{"formula": "Bi2CoRhO6", "sg": "P2_1/c", "xc": "r2SCAN+U", "V/N [Å3/atom]": 12.2}
{"formula": "Tl3MnPu2Te6", "sg": "C2/m", "xc": "r2SCAN+rVV10", "V/N [Å3/atom]": 33.2}
{"formula": "V3(PO4)2", "sg": "P21/c", "xc": "r2SCAN+U", "V/N [Å3/atom]": 11.6}
{"formula": "La2NiPtSi4", "sg": "Amm2", "xc": "r2SCAN", "V/N [Å3/atom]": 18.9}
{"formula": "C6H12Cl2GeSe2", "sg": "Cmc21", "experiment": "volume = 12.11 Å³/atom (120 K, diffraction)", "xc": "r2SCAN+rVV10", "V/N [Å3/atom]": 11.8}
{"formula": "Ba2CaCoV2F14", "sg": "C2/c", "xc": "r2SCAN+U", "V/N [Å3/atom]": 13.7}
{"formula": "BaPd2In5", "sg": "Immm", "xc": "r2SCAN", "V/N [Å3/atom]": 24.5}
{"formula": "C13H8ClNO4", "sg": "Cc", "xc": "r2SCAN+rVV10", "V/N [Å3/atom]": 10.9}
{"formula": "KLiTcF6", "sg": "P-31c", "xc": "r2SCAN", "V/N [Å3/atom]": 15.3}
{"formula": "SrMgGe2O6", "sg": "C2/c", "xc": "r2SCAN", "V/N [Å3/atom]": 14.5}
{"formula": "K3Ho2ScTe6", "sg": "C2/m", "xc": "r2SCAN+rVV10", "V/N [Å3/atom]": 33.7}
{"formula": "ZrFe2Zn20", "sg": "Fd-3m", "xc": "r2SCAN", "V/N [Å3/atom]": 14.2}